Calculated properties

Compound & Space group & Case & Theory & Remark & Result & expt. \\
\hline
C3 Sr2 & C2/m, #12 & point defect V$_\text{C}$ & the study of a defect in DD-RSH-CAM (with r2SCAN+rVV10's lattice and size correction) & - & defect's donor level by DD-RSH-CAM, below the conduction-band bottom 0.38 eV; distance of the C vacancy's deepest level from a band edge, by DD-RSH-CAM 0.78 eV & - \\
SrHf15O31 & P1 & (01-1) surface & r²SCAN & - & surface energy 1.12 J/m2 & - \\
Cu1 Ni3 Pt8 & P-3m1, #164 & - & r²SCAN & - & Young's modulus 236 GPa & - \\
Ba1 Cu3 F1 Gd12 O23 & P1, #1 & - & HSE & - & density 7.65 g/cm³; energy above competing phases 95 meV/atom & - \\
B5 In1 Mo5 (010) & Cmmm, #65 & - & the study of adsorption in HSE06+D4 (starting from r2SCAN's structures) & - & adsorption energy of O by HSE06+D4 1.13 eV & - \\
F4 Ge7 Se12 & P-4, #81 & - & r2SCAN+rVV10 & - & bulk modulus 18 GPa & - \\
B2 O6 Zn3 & Pnnm, #58 & point defect V$_\text{O}^{×}$ & r²SCAN & - & change of the net moment by a vacancy 0.00 μB & - \\
Fe2 O5 P1 & C2/c, #15 & - & r2SCAN+U & - & largest atomic moment 3.93 μB; magnetisation 0.00 T; lead of parallel spins over the best other order -58 meV per magnetic atom & Fe2 O5 P1 (Pnma): ordered moment = 4.22 μB (for Fe, the larger of two iron sites, at 12.1 K) \\
Co3 Si2 Ta2 & R3m, #160 & - & r²SCAN & - & shear modulus 98 GPa; Young's modulus 257 GPa & - \\
Na4CaPd15 & P4/mmm & - & r²SCAN & - & bulk modulus 110 GPa & - \\
In1 O6 Ta1 Zn2 & R3, #146 & - & r²SCAN & - & formation energy -2.19 eV/atom & - \\
Cu3 H1 Rh1 (0001) & P6$_{3}$mc, #186 & - & RPBE & - & adsorption energy of C by RPBE 2.37 eV & - \\
La2 Na1 O11 Sb3 & Pn-3, #201 & - & HSE & - & theoretical least direct gap 2.70 eV & - \\
Bi3 Co3 O11 & Pn-3, #201 & - & r²SCAN & the magnetic order is undecided & largest atomic moment 0.45 μB; magnetisation 0.13 T; size of the spin polarisation at Fermi level 100 %; lead of parallel spins over the best other order 1 meV per magnetic atom & - \\
Cu1 In15 O40 Si7 W1 & Pm, #6 & - & r2SCANh & - & theoretical band gap with spin-orbit coupling 1.29 eV; density 5.08 g/cm³; energy above competing phases 97 meV/atom & - \\
Cr1 Ni1 Pt2 & P4/mmm, #123 & - & r²SCAN & - & formation energy -0.29 eV/atom & - \\